## Be [Fm-3m]
r²SCAN results
electronic DOS in a window of about ±0.2 eV centered on the Fermi energy: 0.072 states/eV per atom

## Cs-I
r²SCAN results
V/N: 123 A^3/atom
experimental value: volume 111.66 Å³/atom (78 K, diffraction)

## Ag₂BiCu [No. 25]
GGA-PBE results
electronic DOS in a window of about ±0.2 eV centered on the Fermi energy: 0.380 states/eV per atom

## Se₂Zr, free-standing 2D crystal
LDA results
ionization energy: 5.7 eV

## CrSi₄V [No. 3]
GGA-PBE results
largest atomic spin magnetic moment: 0.000 μB

## MoSe₄Ti, free-standing 2D crystal, constrained to the WMoSe₄ lattice
GGA-PBEsol results
workfunction: 5.5 eV

## herzenbergite (SSn), (100) plane strained biaxially by -1.2%
rVV10 results
unit cell dimension a: 11.58 Å
b-axis lattice constant: 4.016 Å
unit-cell edge length c: 4.381 Å
theoretical density: 4.916 g/cm^3
mean distance to the closest neighbouring atom: 2.686 Å
shortest bond length from Sn to its first coordination sphere: 2.686 Å
experimental value: SSn (Pnma): a = 11.2, b = 3.987, c = 4.334 Å (diffraction, on the paper's own axes); unstrained SSn (herzenbergite, Pnma): density 5.16 g/cm³ (measured specific gravity)

## LaGaAs [I-4m2], -3% biaxial strain in the (100) plane
PBE+D3(BJ) results
calculated VBM–CBM gap: 0.0 eV